{"compound": "AgBS2", "space_group": "C2/c, monoclinic", "method": "rVV10", "calculated band gap [eV]": 1.43}
{"compound": "TaNbAl", "space_group": "I4mm", "method": "r²SCAN+SOC", "density of states within about 0.2 eV of the Fermi level [states/eV per atom]": 0.980, "mean Fermi velocity [10⁵ m/s]": 2.810}
{"compound": "AlRuGa", "space_group": "Pmmm", "method": "HSE06 hybrid DFT", "volume [Å³/atom]": 16.5}
{"compound": "LaLuZrGa2", "space_group": "I-4m2, tetragonal", "system": "at 4 GPa", "method": "r2SCAN meta-GGA", "density of states within about 0.2 eV of the Fermi level [states/eV per atom]": 0.942}
{"compound": "B20 RuGe", "system": "+1% uniaxial strain along [110]", "method": "HSE06 hybrid DFT", "calculated smallest direct gap [eV]": 0.709, "experiment": "unstrained RuGe (B20 cubic, P213): band gap 0.15 eV (ceramic, electrical resistivity)"}
{"compound": "Tl2Na2TiTe4", "space_group": "C222, orthorhombic", "system": "on the lattice of Cs2Na2TiTe4", "method": "HSE06 hybrid DFT", "calculated band gap [eV]": 2.01}
{"compound": "ordered AlP0.2As0.2Sb0.6", "space_group": "R3m, rhombohedral", "method": "SevenNet-0 (machine-learned potential)", "shear modulus (Hill average) [GPa]": 20.73, "Young's modulus (Hill average) [GPa]": 55.20, "elastic constant C11 [GPa]": 81.38, "elastic constant C12 [GPa]": 39.55, "elastic constant C13 [GPa]": 37.58, "elastic constant C33 [GPa]": 101.0}
{"compound": "Fe2Pt3Ni", "space_group": "C2/m, monoclinic", "method": "HSE06 hybrid DFT", "calculated band gap [eV]": 0.00}
{"compound": "RbNbTe2", "space_group": "P-6m2, hexagonal", "method": "r2SCAN meta-GGA", "density [g/cm³]": 6.059, "mean distance to the nearest neighbour [Å]": 3.024, "lattice constant a [Å]": 3.901, "lattice constant c [Å]": 9.018, "mean distance from the Rb site to its 6 nearest neighbours [Å]": 3.577}
{"compound": "CaCu4P2", "space_group": "R-3m, rhombohedral", "method": "GGA-PBEsol", "formation energy [eV/atom]": -0.45}
{"compound": "Hg3Cd5S5Se3", "space_group": "P3m1", "method": "GGA-PBEsol", "bulk modulus [GPa]": 57}
{"compound": "Ca6Al2N", "space_group": "C2/m, monoclinic", "method": "r2SCAN meta-GGA", "volume [Å³/atom]": 27.7}
{"compound": "Hf4ZnAlN2", "space_group": "P-6m2, hexagonal", "method": "HSE06 hybrid DFT", "density of states within about 0.2 eV of the Fermi level [states/eV per atom]": 0.230}
{"compound": "La3Ga", "space_group": "I4/mmm, tetragonal", "method": "AM05", "density of states within about 0.2 eV of the Fermi level [states/eV per atom]": 1.220, "mean Fermi velocity [10⁵ m/s]": 3.960}
{"compound": "Ta2O5", "space_group": "Cmmm, orthorhombic", "system": "+3.6% biaxial strain in the (100) plane", "method": "r2SCAN meta-GGA", "volume [Å³/atom]": 14.4, "experiment": "unstrained Ta2O5 (Pmmm): volume 12.73 Å³/atom (diffraction)"}
{"compound": "ordered Hf0.5Zr0.5S1.5Te0.5", "space_group": "P3m1, trigonal", "system": "-0.75% biaxial strain in the (0001) plane", "method": "r²SCAN+D3(BJ)", "volume [Å³/atom]": 24.2}
{"compound": "NbReSe2Te2", "space_group": "P3m1, trigonal", "method": "optB88-vdW", "magnetic moment [μB/atom]": 0.00}
{"compound": "IrAgCuAl", "space_group": "F-43m", "system": "on the lattice of IrPdCuAl", "method": "GGA-PBEsol", "lowest optical phonon at the zone centre (negative if imaginary) [cm⁻¹]": 150.1}
{"compound": "ordered Mg0.5Cd0.25Hg0.25Se", "space_group": "Pm, monoclinic", "method": "r2SCAN meta-GGA", "shortest distance from Hg to its first shell of neighbours [Å]": 2.643, "longest distance from Hg to its first shell of neighbours [Å]": 3.187}
{"compound": "RhAsSe", "space_group": "P2_13, cubic", "system": "+0.75% biaxial strain in the (111) plane", "method": "r2SCAN meta-GGA", "lattice constant a [Å]": 5.988, "density [g/cm³]": 7.946, "mean distance to the nearest neighbour [Å]": 2.447, "shortest distance from Se to its first shell of neighbours [Å]": 2.431, "longest distance from Se to its first shell of neighbours [Å]": 2.536, "strain normal to the (111) plane [%]": -0.561, "experiment": "unstrained RhAsSe (pyrite-type derivative): density 8.16 g/cm³ (298 K, X-ray density)"}
{"compound": "InGa3Al2N6", "space_group": "P-4m2, tetragonal", "method": "PET-OMAD-S (machine-learned potential)", "bulk modulus [GPa]": 175}
{"compound": "Pb2HgSnSe4", "space_group": "R-3m", "method": "PET-OMat-S (machine-learned potential)", "remark": "doubtful: the cell is unstable against strain in DFT", "elastic constant C11 [GPa]": 40.56, "elastic constant C12 [GPa]": 66.24, "elastic constant C13 [GPa]": 39.69, "elastic constant C33 [GPa]": 66.70, "elastic constant C44 [GPa]": -26.95}
{"compound": "SnPtO4", "space_group": "I4_1md, tetragonal", "method": "HSE06 hybrid DFT", "lowest optical phonon at the zone centre (negative if imaginary) [cm⁻¹]": 90.31}
{"compound": "HgZnS2", "space_group": "Pmn21", "method": "GGA-PBEsol", "bulk modulus [GPa]": 68}